Task: estimate the PET-OMat-S (machine-learned potential) result for SrNaIn2 (Fm-3m) (-2.4% uniaxial strain along [110]).
Answer: elastic strain energy 1.479 meV atom⁻¹ and uniaxial stress (+ tensile, − compressive) -0.630 GPa

Q: What does MACE-MPA-0 (machine-learned potential) give for CsCl-type RuAl?
A: The bulk modulus is 190 GPa.
When it is measured, the bulk modulus is 208 GPa.

Task: estimate the r2SCAN result for Sc2O3 (R-3c, rhombohedral).
Answer: volume 12 Å^3/atom
In the lab, Sc2O3 (Ia-3) shows a volume of 11.80 Å³/atom (diffraction).

Q: What does PBE give for TiV2NbO8 (Pmmm, orthorhombic) (+1.6% strain applied along the [100] axis)?
A: The volume is 11 Å^3/atom.

Task: estimate the PBEsol result for CaS3 (Pmm2, orthorhombic) (at 0.5 gigapascals).
Answer: volumetric change -1.058 %

Task: estimate the rigid-ion Morse (force field) result for Sr2ZrTiO6 (I4/m) (-3% biaxial strain in the (110) plane).
Answer: elastic strain energy 25.76 meV atom⁻¹ and mean in-plane stress σ_∥ (positive = tensile) -11.13 GPa

Q: What does PBE+U give for RbNiBO3 (P212121)?
A: The total magnetic moment per atom is 0.0 μB/atom.

Task: estimate the PBE result for ordered Sc0.25In0.75N (Pm-3m, cubic) (-4.5% biaxial strain in (001), no Poisson relaxation).
Answer: elastic strain energy 70.92 meV atom⁻¹ and mean in-plane stress σ_∥ (positive = tensile) -22.62 GPa

Q: What does PET-MAD-S 1.6 (machine-learned potential) give for a 2D sheet of SnZnTe2 (under an in-plane biaxial strain of +1.5%) (remark: without LO-TO splitting)?
A: The highest Γ-point phonon frequency is 205 cm⁻¹.

Task: estimate the PBEsol result for Ba2ScNbO6 (Pmm2, orthorhombic) (biaxially strained by +2.4% in the (010) plane).
Answer: elastic strain energy 12.37 meV atom⁻¹ and mean in-plane stress σ_∥ (positive = tensile) 5.744 GPa

Q: What does PBE give for ordered Cd0.4Zn0.6S (R3m, rhombohedral)?
A: The reciprocal of the direction-averaged inverse hole effective mass is 0.399 m₀.

Q: What does rev-vdW-DF2 give for WSSe (P3m1)?
A: The heat of formation is -0.7 eV/atom.

Q: What does PBEsol give for CrWVO6 (P-421m, tetragonal) (+2.4% biaxial strain in (001), no Poisson relaxation)?
A: The total magnetic moment per atom is 0.6 μB/atom.

Task: estimate the PBE result for Ge3Si2C (P3m1, trigonal) (biaxially strained by -1% in the (0001) plane).
Answer: calculated band gap 0.0 eV

Q: What does GFN1-xTB (tight binding) give for SnGeSi4 (P3m1, trigonal) (+1.5% [1-100] uniaxial strain, lateral dimensions fixed) (remark: without LO-TO splitting)?
A: The highest Γ-point phonon frequency is 412 cm⁻¹.

Task: estimate the PBE result for WSnO4 (P4/mmm) (+1.2% biaxial strain in the (110) plane).
Answer: mean density of states in a window of roughly ±0.2 eV centred on E_F 0.648 states/eV per atom and mean in-plane stress σ_∥ (positive = tensile) 5.940 GPa

Task: estimate the PET-MAD-S 1.6 (machine-learned potential) result for PdAuSn8 (C222).
Answer: Hill-averaged shear modulus G_H 19.11 GPa, modulus of elasticity (Hill average) 51.32 GPa, polycrystalline Poisson's ratio ν (Hill average) 0.343, polycrystalline longitudinal elastic wave velocity v_l 3.089 km/s, transverse elastic wave velocity in the polycrystal 1.512 km/s and elastic Debye temperature θ_D 173.2 K

Task: estimate the SCAN result for TiTaSi (Pnma) (remark: doubtful: it includes the strain energy of another functional's geometry).
Answer: heat of formation -0.6 eV/atom

Task: estimate the r2SCAN result for MnTe (P63/mmc, hexagonal) (biaxially strained by +2% in the (11-20) plane).
Answer: largest local magnetic moment (spin contribution) 4.045 μ_B
When MnTe (P63/mmc) is measured, the ordered moment is 4.62 μB (for Mn, at 2 K, by neutron diffraction, on a single crystal).

Task: estimate the rev-vdW-DF2 result for V2Mo2SSe7 (P3m1, trigonal).
Answer: volume 20 Å^3/atom

Task: estimate the PBE result for LaBiGa2O6 (R3, rhombohedral).
Answer: elastic constant C13 61.97 GPa, elastic constant C33 184.9 GPa, elastic constant C44 58.23 GPa, polycrystalline Poisson's ratio ν (Hill average) 0.285, polycrystalline longitudinal elastic wave velocity v_l 5.205 km/s and transverse elastic wave velocity in the polycrystal 2.855 km/s

Task: estimate the PBE result for Ag2CaO2 (C2/c, monoclinic).
Answer: average electron effective mass 0.95 m₀

Task: estimate the PBEsol result for Cd4ZnS3Se2 (R3m) (+2.4% biaxial strain in the (0001) plane, other dimensions held).
Answer: reciprocal of the direction-averaged inverse hole effective mass 0.226 m₀, elastic strain energy 10.04 meV atom⁻¹ and mean in-plane stress σ_∥ (positive = tensile) 2.824 GPa

Task: estimate the PBEsol result for Ga4P2AsSb (R3m, rhombohedral) (lattice parameters set to In4P2AsSb values) (remark: doubtful).
Answer: Hill-averaged shear modulus G_H 22.72 GPa, modulus of elasticity (Hill average) 48.86 GPa, elastic constant C11 49.31 GPa, elastic constant C12 10.03 GPa, elastic constant C13 1.09 GPa and elastic constant C33 49.90 GPa

Q: What does PBEsol give for HfTiSi3Ge (Cm)?
A: The mean density of states in a window of roughly ±0.4 eV centred on E_F is 0.300 states/eV per atom.

Task: estimate the PBE result for alpha-Zr (P63/mmc) (+3% biaxial strain in the (10-10) plane).
Answer: c lattice constant 5.329 Å, theoretical density 6.301 g/cm^3, mean nearest-neighbour distance 3.185 Å, shortest Zr–neighbor distance in the first coordination shell 3.185 Å, longest center-to-vertex distance in the Zr coordination polyhedron 3.319 Å and out-of-plane strain ε_⊥ for the (10-10) orientation -2.604 %
As measured, unstrained Zr (hcp, P63/mmc) has a = 3.23, c = 5.15 Å (polycrystal, 97.6% purity, textured) and a density of 6.49 g/cm³ (298 K).

Q: What does r2SCAN give for SiO2 (I4/mmm) (-1% uniaxial strain along [100])?
A: The elastic strain energy is -0.023 meV atom⁻¹ and the uniaxial stress (+ tensile, − compressive) is 0.072 GPa.

Q: What does MACE-MPA-0 (machine-learned potential) give for Ag3In3Sb2 (Pmm2, orthorhombic)?
A: The minimum optical phonon frequency ω_min at the Γ point (imaginary modes negative) is 19.51 cm⁻¹.

Task: estimate the rSCAN result for MoRuGe2 (P21, monoclinic).
Answer: volume 15 Å^3/atom

Q: What does PBEsol give for a sheet of CrOBr (-1.5% biaxial strain in its plane)?
A: The EA is 4.6 eV.

Q: What does PBEsol give for ZnSn2CdO4 (P4mm)?
A: The reciprocal of the direction-averaged inverse hole effective mass is 0.499 m₀.

Q: What does HSEsol give for 10H-ZnS (+2.4% strain applied along the [0001] axis)?
A: The calculated band gap is 3.0 eV.
Measurements on ZnS (sphalerite, F-43m) find a band gap of 3.8 eV (p-type).